rev-vdW-DF2 run on Ge2SSe [P21/m], atomically thin sheet, 2-layer finished: CBM depth below vacuum = 3.74 eV
PBEsol run on NaScO2 [I41/amd], Zr incorporated on the Sc sublattice, 1 in every 8 substituted finished: substitution energy E_sub = 1.53 eV
LDA run on CdI2-type MgI2, neutral vacancy on the Mg sublattice, supercell size: 27 atoms (remark: doubtful) finished: total magnetization of the cell = 0.000 μB
PBEsol run on WMoS3Se [P3m1], Bi incorporated on the Se sublattice (next to 3 W), 25% Bi doping (remark: doubtful) finished: total magnetization of the cell = 0.240 μB, largest single-site spin moment (m_max) = 0.154 μB
PBE run on NbZrCN [P3m1] finished: bulk modulus = 263 GPa
PBE run on NaCl-type LiH finished: volume = 8.1 Å3/atom [experiment: volume = 8.45 Å³/atom (diffraction)]
vdW-DF-cx run on Pt2Ni3 [C2/m], (001) surface, 4.2 Å film finished: density of states N(E) averaged over approximately EF ± 0.2 eV = 1.877 states/eV per atom, spin polarization ratio near the Fermi energy = -72.99 %, largest single-site spin moment (m_max) = 0.945 μB
PBEsol run on HfPdSi [Pnma], Zr substituting for Hf, 25% Zr finished: lattice constant a = 6.546 Å, cell length b = 3.848 Å, unit-cell edge length c = 7.536 Å, average distance from the dopant site to its 15 nearest neighbors = 3.032 Å, relative change in mean atomic volume = 0.569 %
r2SCAN run on Ga4SbAs3 [P-43m] finished: modulus of rigidity (Hill average) = 43.26 GPa, VRH Young's modulus = 106.7 GPa, C11 = 107.5 GPa, C12 = 46.28 GPa, C44 = 54.53 GPa, Poisson's ratio (Voigt–Reuss–Hill average) = 0.233
PBE run on Ta3TiSi4 [Fmmm] (remark: doubtful: the cell and its end members may not have kept one structure) finished: mixing enthalpy with respect to Cmmm TiSi and Cmmm TaSi = -6.859 meV per atom
HSE06 run on alpha-quartz SiO2 [P3221] finished: theoretical maximum bandgap in the neighbourhood of the Fermi energy = 7.671 eV, theoretical gap between the highest occupied and lowest unoccupied levels = 7.671 eV [experiment: band gap = 9.0 eV (quartz, approximate)]
MACE-MPA-0 (machine-learned potential) run on InHF2 [P4/mmm], Sn substituting for In, 1 in 8 (remark: doubtful: it relaxed to a cell whose proportions differ from the given one's by over 8%) finished: substitution energy E_sub = -2.57 eV